DFT results

low cristobalite (silica)
functional: PBEsol
remark: without LO-TO splitting
top optical phonon: 1184 cm-1
experimental value: highest zone-centre phonon 1196 cm⁻¹ (powder, infrared spectroscopy)

Cu2InBi2 (P21/m)
functional: PET-OMat-S (machine-learned potential)
remark: without LO-TO splitting
top optical phonon: 164 cm-1